Computed values

Compound, Space group, Case, Functional, Result, measured
tetragonal Sr₂RuTaO₆, "P4/mmm, No. 123", -, AM05, ΔEf -2.57 eV atom⁻¹, -
tetragonal CsRbSnBr₂Cl₄, "I4̄m2, No. 119", -, MACE-MPA-0 (machine-learned potential), cell volume per atom 34.8 A^3/atom, -
trigonal Zn₂SSe, "P3m1, No. 156", P3m1 order with 12% unlike pairs, PET-OMat-S (machine-learned potential), cell volume per atom 21.9 A^3/atom, -
CdI2-type IrTe₂, -, +0.75% biaxial strain in the (11-20) plane, r2SCAN+D3(BJ), a-axis length 3.955 Å; unit-cell parameter c 5.449 Å; crystal density 10.13 g/cm³; mean distance to the closest neighbouring atom 2.656 Å; minimum first-shell distance around Te 2.656 Å; maximum distance from Te to its first-shell neighbors 2.656 Å, "unstrained IrTe2 (CdI2 type, P-3m1): a = 3.93 Å; unstrained IrTe2 (P-3m1): density 10.3 g/cm³ (X-ray density)"
tetragonal NaAgCl₂, "P4/mmm, No. 123", -, PET-OMat-S (machine-learned potential), cell volume per atom 22.4 A^3/atom, -
theta-TaN, -, -4.5% biaxial strain in the (0001) plane, PBE, cell volume per atom 10.0 A^3/atom, unstrained TaN (P-6m2): volume 10.78 Å³/atom (diffraction)
trigonal GaAlBAs₃, "P3m1, No. 156", -, LDA, incompressibility 88 GPa, -
trigonal InGaAlP₃, "P3m1, No. 156", -, PBEsol, elastic stiffness c13 42.16 GPa; elastic stiffness c33 156.6 GPa; elastic stiffness c44 36.82 GPa; Voigt-Reuss-Hill Poisson ratio ν_VRH 0.272; estimated Vickers hardness (empirical correlation) 6.338 GPa; polycrystalline longitudinal sound velocity 5.908 km/s, -
DyCeFe2Si2, P4mm, -, PET-OMat-S (machine-learned potential), lowest zone-center optical phonon frequency (negative if imaginary) 96.51 1/cm, -
orthorhombic InOH, "Fddd, No. 70", -, PBE, direction-averaged hole mass mh (harmonic mean) 0.667 m₀, -
VIrSi, F-43m, -, PBEsol, incompressibility 218 GPa, -
monoclinic LuScSi₂O₇, "C2, No. 5", -0.75% uniaxial strain along [100], PBE, strain energy 0.520 meV per atom; uniaxial tensile stress (negative in compression) -1.674 GPa, -